DFT results

KMo2OF5 (I222) by HSE06 => calculated smallest direct band-gap energy Eg,dir 3.16 eV
TlZnCl3 (thallium zinc chloride) (Cmcm) by HSE06 => calculated smallest direct band-gap energy Eg,dir 4.59 eV
β-gallium oxyhydroxide (Pmn21) by HSE06 => calculated smallest direct band-gap energy Eg,dir 4.95 eV; vs experiment: GaO(OH) (Pnma): band gap 4.9 eV (nanostructure, UV-vis absorption)
silver hexachloroplatinate (Fm-3m) by HSE06 => calculated smallest direct band-gap energy Eg,dir 2.69 eV
zirconium dibromide (R3m) by r2SCAN+rVV10 => calculated smallest direct band-gap energy Eg,dir 1.51 eV
NaLu2NbO6 (sodium lutetium niobium oxide) (P21) by HSE06 => calculated smallest direct band-gap energy Eg,dir 5.58 eV, calculated density 7.51 g/cm3
CuInBr4 (copper indium bromide) (I-4) by PBE => calculated smallest direct band-gap energy Eg,dir 1.16 eV
KLi6AsS2 (R-3m) by HSE06 => calculated smallest direct band-gap energy Eg,dir 2.67 eV
TlInSeS (P63mc) by HSE06 => calculated smallest direct band-gap energy Eg,dir 1.59 eV
Rb3TmO3 (rubidium thulium oxide) (C2/m) by HSE06 (remark: 4f levels left out) => calculated smallest direct band-gap energy Eg,dir 3.54 eV
Na2FeO3 (sodium iron oxide) (P-1) by r2SCAN+U => calculated smallest direct band-gap energy Eg,dir 1.32 eV
Na4P2S7 (Fmm2) by HSE06 => calculated smallest direct band-gap energy Eg,dir 3.45 eV